First-principles data

With DFT-PBEsol, we obtain for rhombohedral GdRbS$_2$ (#166) an average volume per atom of 27.0 Å^3/atom. In experiments on it, the volume is 27.92 Å³/atom (293 K, diffraction). Calculations on neutral $\mathrm{W_{Mo}}$ (site 1 of 2) in orthorhombic Mo$_2$WTaSe$_8$ (#25) (24 atoms/cell) with optB88-vdW (remark: doubtful) yield a DOS within ~0.4 eV of E$_F$ of 0.266 states/eV per atom. Calculations on beta-trisilicon tetranitride (0001) (4.4 Å thick layer) with DFT-PBE yield an E$_{vac}$ − E$_{CBM}$ of 4.59 eV. In the lab, Si3N4 (amorphous) shows an electron affinity of 2.1 eV. With DFT-r2SCAN, we obtain for neutral $\mathrm{V_{Si}}$ (next to 4 Hf, 2 Pt and 4 Si) in orthorhombic PtHfSi$_2$ (#26) (32-atom simulation cell, with respect to the elemental phases) an E$_f$ of 2.04 eV. With optB88-vdW, we obtain for β-bismuth trioxide (001) (8.3 Å thick layer) an IP of 6.66 eV. Calculations on monoclinic TiZrSn$_2$S$_8$ (#10) with PBE+D3(BJ) yield an average distance between Sn and its 6 nearest neighbours of 2.572 Å. With MACE-MPA-0+D3(BJ) (machine-learned potential), we obtain for rhombohedral In$_3$GaZn$_2$O$_8$ (#166) a bulk modulus B$_0$ of 148 GPa. With DFT (LDA), we obtain for the (10-10) surface of AuCoAs2 (P-3m1) (13.3 Å film) a workfunction of 4.97 eV. With DFT-PBEsol, we obtain for the (11-20) surface of GaBNSb (R3m) (3.5 Å film) a γ$_{surf}$ of 0.34 J/m^2. With PBE+D4, we obtain for tetragonal ordered CdS$_{0.6}$Te$_{0.4}$ (100) (#119) (4.4 Å thick layer) (remark: doubtful: it includes the strain energy of another functional's geometry) a γ$_{surf}$ of 0.39 J/m^2. Calculations on ordered In0.5Al0.25Ga0.25N (No. 6) with DFT (LDA) yield a bulk modulus B$_0$ of 171 GPa. With DFT-r2SCAN, we obtain for the (010) surface of In2AlP3 (Cc) (3.5 Å film) an average nearest-neighbour interatomic distance of 2.386 Å, a geometric slab thickness excluding atomic radii of 1.955 Å and a smallest interatomic separation of 2.291 Å. Calculations on rhombohedral AlCd (10-10) (#166) (4.3 Å thick layer) with DFT-PBEsol yield a workfunction of 4.16 eV. Calculations on a sheet of ScAsSe2Te (R3m) (2 layers) with PBE+D3(BJ) (remark: doubtful) yield a workfunction of 6.32 eV. Calculations on neutral $\mathrm{N_{i}}$ in rhombohedral AlIn$_2$Sc$_2$N$_5$ (#160) (40-atom simulation cell, with respect to the elemental phases) with DFT-PBE (remark: doubtful: it includes the strain energy of another functional's geometry) yield an E$_f$ of 3.61 eV. Calculations on 2H-tantalum(IV) sulfide (#194) with DFT-PBE yield a DOS within ~0.2 eV of E$_F$ of 0.748 states/eV per atom. With DFT-PBE, we obtain for hexagonal PbPt (10-10) (14.9 Å thick layer) a DOS within ~0.2 eV of E$_F$ of 0.553 states/eV per atom. With DFT-r2SCAN, we obtain for Zn substituting for Al in IrCuAl4 (I422) (1 in 16) a lattice parameter a of 6.009 Å, a length of lattice vector c of 4.986 Å, an average distance from the dopant site to its 15 nearest neighbors of 2.954 Å and an atomic volume change ΔΩ/Ω$_0$ of 0.004 %. With DFT-PBE, we obtain for the (10-10) surface of TiS (P63/mmc) (8.3 Å film) (remark: doubtful: it includes the strain energy of another functional's geometry) a γ$_{surf}$ of 1.16 J/m^2. With optB86b-vdW, we obtain for neutral $\mathrm{S_{Pb}}$ in rock-salt lead sulphide (S-rich environment, 32 atoms per supercell) (remark: doubtful: it includes the strain energy of another functional's geometry) an E$_f$ of 1.47 eV. Calculations on zinc-blende cadmium(II) sulfide with PBE+D3 yield a longitudinal wave velocity of the polycrystalline aggregate of 4.167 km/s, a polycrystalline transverse sound velocity of 1.877 km/s and a Debye temperature from elastic constants of 214.4 K. In experiments on CdS (P63mc), the longitudinal speed of sound is 4.5 km/s (300 K) and the Debye temperature is 216 K (calorimetric, low-temperature limit, T = 0; Mn impurity present). In experiments on CdS (wurtzite, P63mc), the transverse speed of sound is 1.84 km/s. Calculations on monoclinic ordered PbSe$_{0.6}$Te$_{0.4}$ (#12) with DFT-PBE yield a lattice parameter a of 14.88 Å, a length of lattice vector b of 4.489 Å, a length of lattice vector c of 11.02 Å, a theoretical density of 7.921 g/cm³, an average nearest-neighbour interatomic distance of 3.129 Å and a lattice parameter β (conventional cell) of 119.5 degrees. With DFT-PBEsol, we obtain for a neutral Ge vacancy (site 4 of 4) in SiGe (P1) (32-atom cell) a mean outward NN displacement Δr around the defect of -0.297 Å and a largest host-atom relaxation distance of 0.545 Å. With DFT-PBEsol, we obtain for tetragonal GaInLi$_2$Cs$_4$Cl$_{12}$ (#139) a formation energy from the elements of -1.64 eV per atom. Calculations on Hg substituting for Al in Ga3AlAs3Sb (Amm2) (1 in 4) with DFT-PBEsol yield a substitution energy of 1.21 eV. With HSE03, we obtain for trigonal sodium thiochromite (11-20) (#164) (7.0 Å thick layer) an E$_{vac}$ − E$_{CBM}$ of 3.87 eV. With SevenNet-l3i5 (machine-learned potential), we obtain for tetragonal Zr$_5$CN$_4$ (#139) a C$_{44}$ of 105.1 GPa. Calculations on tetragonal CdSrSbF (100) (#129) (4.4 Å thick layer) with RPBE yield a γ$_{surf}$ of 0.42 J/m^2. With DFT (LDA), we obtain for $\mathrm{Te_{Se}}$ (next to 3 Mo) in trigonal MoTaS$_2$Se$_2$ (#156) (1 out of 8) (remark: doubtful: it includes the strain energy of another functional's geometry) a substitution energy of 0.66 eV. With DFT-PBEsol, we obtain for the (001) surface of Ta2TiC3 (I4/mmm) (13.2 Å film) a DOS within ~0.2 eV of E$_F$ of 0.324 states/eV per atom. With SevenNet-0 (machine-learned potential), we obtain for orthorhombic dinickel germanide (001) (10.9 Å thick layer) a γ$_{surf}$ of 1.42 J/m^2. With r2SCAN+D3(BJ), we obtain for the (110) surface of SnWO4 (I41md) (9.5 Å film) (remark: doubtful: it includes the strain energy of another functional's geometry) a γ$_{surf}$ of -0.18 J/m^2.